DFT results

| compound | space group | system | functional | remark | result | observed |
|---|---|---|---|---|---|---|
| AsCsFe2Si | I4mm, No. 107 | (100) surface plane, 3.7 Å film | MACE-MPA-0 (machine-learned potential) | - | surface energy 0.80 J/m² | - |
| rock-salt cadmium(II) telluride | Fm-3m, No. 225 | - | r2SCAN+D4 | doubtful | DOS within ~0.4 eV of E_F 0.294 states/eV per atom | - |
| Mo2WVS8 | Pmm2 | - | PBE | doubtful: it includes the strain energy of another functional's geometry | mixing energy relative to W3VS8 and Mo3VS8 in the Pmm2 structure -0.624 meV atom⁻¹ | - |
| AlGaHfMoO8 | Cm, No. 8 | - | WC | doubtful: it includes the strain energy of another functional's geometry | mixing energy relative to Ga2HfMoO8 and Al2HfMoO8 in the Cm structure 4.591 meV atom⁻¹ | - |
| silver(I) selenide (Ag2Se) | Cmcm, No. 63 | (100) surface plane, 4.6 Å film | SevenNet-0 (machine-learned potential) | - | surface energy 0.20 J/m² | - |
| AlAs3Ga2 | P-4m2, No. 115 | neutral vacant As site (site 3 of 3), 24-atom cell | PBEsol | doubtful | net μ_spin per cell 0.003 Bohr magnetons; max. atomic spin moment m_s 0.000 Bohr magnetons | - |
| LaNb2O8Y | C2, No. 5 | Ti on the Nb site (site 2 of 2), 1 in 4 | r2SCAN+D3(BJ) | - | substitutional energy 1.95 eV | - |
| strontium zinc tungstate (Sr2ZnWO6) | P2_1/c, No. 14 | (010) surface plane, 11.2 Å film | r2SCAN | doubtful: it includes the strain energy of another functional's geometry | surface energy 1.37 J/m² | - |
| NbReSi | P31m, No. 157 | neutral Re antisite on the Si site (6-fold site), 27-atom cell, from the pure elements | PET-OMat-S (machine-learned potential) | - | formation energy 2.42 eV | - |
| rock-salt lithium fluoride | - | - | HSE06@PBE | - | calculated E_g 10.98 eV | optical gap = 12.6 eV (lowest exciton) |
| Pt3TeSe5 | Cm | neutral Se vacancy (site 4 of 5), 27-atom cell | PBE+D3(BJ) | doubtful | DOS within ~0.4 eV of E_F 0.319 states/eV per atom | - |
| In2Al2BAs5 | Cm | - | LDA | - | atomic volume 22.1 Å^3/atom | - |
| gold monobromide (AuBr) | - | Te on the Br site in a sheet, 12.5% Te | AM05 | doubtful | work function 5.19 eV | - |
| Sn3SiGe8 | P31m | - | r2SCAN | - | ΔH_f 0.09 eV atom⁻¹ | - |
| BrCN3Y2 | Cmmm, No. 65 | O on the N site (next to 4 Y), 1 in 12 | PBE | - | lattice parameter along the a axis 9.212 Å; lattice constant b 13.23 Å; lattice constant c 3.755 Å; mean dopant–neighbour distance over the 4 closest atoms 2.256 Å; relative change in volume per atom -0.016 % | - |
| zinc-blende ZnS | F-43m, No. 216 | - | PBE | - | ε_∞ (isotropic average) 5.924; static refractive index n(0) averaged over directions 2.434; optical birefringence (extraordinary minus ordinary) 0.000 | electronic permittivity = 5.1 (cubic, 298 K), refractive index = 2.4 (zincblende, 300 K); ZnS (wurtzite, P63mc): size of the birefringence = 0.004 (single crystal, at 1400 nm) |
| GeHf3O16Si4 | P1, No. 1 | - | PBEsol | - | ΔH_f -2.83 eV atom⁻¹ | - |
| 3R-indium(II) selenide | - | neutral vacant Se site (site 2 of 2), 28-atom cell | PBE+D3 | - | calculated max. energy gap near E_F 0.647 eV; calculated energy separation between the highest filled and lowest empty states 0.647 eV | undoped InSe (γ, R3m): band gap = 1.25 eV (single crystal, 298 K, PL peak energy, exfoliated multilayer flake about 20 nm thick, photoluminescence) |
| Mg5Pb | P-62m | (10-10) surface, 9.6 Å film | PBEsol | - | surface energy 0.78 J/m² | - |
| YCI | C2/m | sheet, 1 layer | PET-OMat-S (machine-learned potential) | doubtful: it includes the strain energy of another functional's geometry | ΔH_f -0.98 eV atom⁻¹ | - |
| Mo2S2SeTe | P3m1 | neutral Te vacancy, 24-atom cell, from the pure elements | PBE+D3(BJ) | - | formation energy 1.95 eV | - |
| Br4Cu2Hg | I-42m, No. 121 | Cd on the Hg site, 1 in 5 | LDA | - | substitutional energy -0.95 eV | - |
| AlN | F-43m | - | PET-OMat-S (machine-learned potential) | - | Voigt–Reuss–Hill shear modulus 125.3 GPa; Young's modulus E in the Hill approximation 308.1 GPa; elastic modulus C11 289.4 GPa; elastic modulus C12 140.2 GPa; elastic modulus C44 177.3 GPa; Poisson's ratio (Hill) 0.230 | AlN (P63mc): shear modulus = 130.8 GPa, Poisson's ratio = 0.25 (ceramic, hot-pressed); AlN (phase not stated): Young's modulus = 310 GPa (ceramic, liquid-phase sintered) |
| AlGa2O6Ti | R3, No. 146 | - | vdW-DF2 | - | net magnetization 0.10 μB per atom | - |
| Si4TaTi | Amm2, No. 38 | neutral vacant Si site (site 2 of 4), 30-atom cell | PBEsol | - | DOS within ~0.4 eV of E_F 0.318 states/eV per atom | - |
| SnPtSe4 | P2/m | sheet, 2 layers | LDA | - | cleaving energy 0.28 J/m² | - |
| S3Se5W4 | P3m1, No. 156 | neutral vacant W site (site 2 of 4), 36-atom cell, from the pure elements | MACE-MPA-0+D3(BJ) (machine-learned potential) | - | formation energy 3.71 eV | - |
| MgSe2Zn | - | (11-20) surface slab, about 8 Å thick, with O for the outermost Se | PBEsol | - | calculated E_g 2.21 eV | - |
| Mg3WO6 | P21/c | - | MACE-MPA-0 (machine-learned potential) | - | atomic volume 10.8 Å^3/atom | - |
| MoSi6Ta2 | C222, No. 21 | (001) surface plane, 13.1 Å film | PBEsol | - | DOS within ~0.2 eV of E_F 0.601 states/eV per atom | - |
| GeSn | Pmma, No. 51 | neutral Sn antisite on the Ge site, 32-atom cell | r2SCAN | - | DOS within ~0.4 eV of E_F 0.072 states/eV per atom | - |
| AuCuSn | I4/mmm, No. 139 | neutral Au antisite on the Cu site, 30-atom cell, from the pure elements | r2SCAN | doubtful: it includes the strain energy of another functional's geometry | formation energy 0.30 eV | - |